Q: What does GFN1-xTB (tight binding) give for a sheet of ZrSSe (+0.8% biaxial strain in its plane)?
A: The direction-averaged hole mass mh (harmonic mean) is 0.503 m₀, the strain energy is 1.087 meV per atom and the average in-plane stress (tensile positive) is 0.504 N/m.

Task: estimate the PBEsol result for Pt3Zn3Sn2 (#25).
Answer: mean atomic volume 16.9 Å³/atom

Q: What does PBEsol give for CSi2N4 (P21/m) (+1% uniaxial strain along [010]) (remark: without LO-TO splitting)?
A: The highest-frequency Γ mode without LO–TO splitting is 1197 1/cm.

Q: What does LDA give for SnSi3Ge4 (#215) (remark: without LO-TO splitting)?
A: The highest-frequency Γ mode without LO–TO splitting is 393 1/cm.

Task: estimate the SevenNet-0 (machine-learned potential) result for Na6SbBi (#187) (fixed Na6AsBi cell).
Answer: C44 6.67 GPa, νH 0.337, polycrystalline longitudinal sound velocity 3.094 km/s, S-wave velocity of the polycrystalline material 1.534 km/s and ΘD (elastic) 167.1 K

Q: What does r2SCAN+D3(BJ) give for Mo2S3Se (#156)?
A: The calculated energy band gap is 0.80 eV.
As measured, Mo2S3Se (alloy, P63/mmc) has an optical gap of 1.79 eV (1 layer, photoluminescence).

Q: What does PBEsol give for Hf2ZrTiN4 (#160)?
A: The lattice parameter a is 3.147 Å, the c-axis lattice parameter is 30.74 Å, the crystallographic density Dx is 10.44 g/cm³, the mean nearest-neighbor separation is 2.204 Å, the minimum distance from Zr to its nearest neighbors is 2.250 Å and the longest Zr–X distance (X = first-shell neighbor) is 2.279 Å.

Task: estimate the PBE result for FeCo3S8 (#148) (ε_biax = -1% in the (0001) plane).
Answer: mean atomic volume 13.5 Å³/atom

Task: estimate the r²SCAN result for Hf2ZrTiO8 (Pmm2) (at 4.5 GPa) (remark: doubtful).
Answer: electron band mass 2.86 m₀

Q: What does PET-OMAD-S (machine-learned potential) give for Mo2Si5C7 (#160) (ε_biax = +1% in the (0001) plane)?
A: The mean atomic volume is 11.1 Å³/atom.

Q: What does PBE give for OsPBi (#31)?
A: The E_f is -0.01 eV/atom.

Q: What does EAM (force field) give for FeCo2Au4 (#166)?
A: The mean atomic volume is 14.6 Å³/atom.

Task: estimate the PBEsol result for HfNiSi4 (#13) (at a pressure of 6 GPa).
Answer: longest Ni–X distance (X = first-shell neighbor) 2.427 Å and relative volume change -5.991 %

Task: estimate the PBEsol result for MnFePtNi9 (P3m1).
Answer: magnetization M 0.98 μB per atom

Task: estimate the MACE-MPA-0 (machine-learned potential) result for GaB3As4 (P3m1).
Answer: arithmetic mean of the Voigt and Reuss shear moduli 44.08 GPa, E_VRH 116.2 GPa, C11 156.8 GPa, C12 61.43 GPa, C13 86.03 GPa and C33 195.8 GPa

Task: estimate the LDA result for KLiNb2Se4 (#164).
Answer: electron band mass 0.79 m₀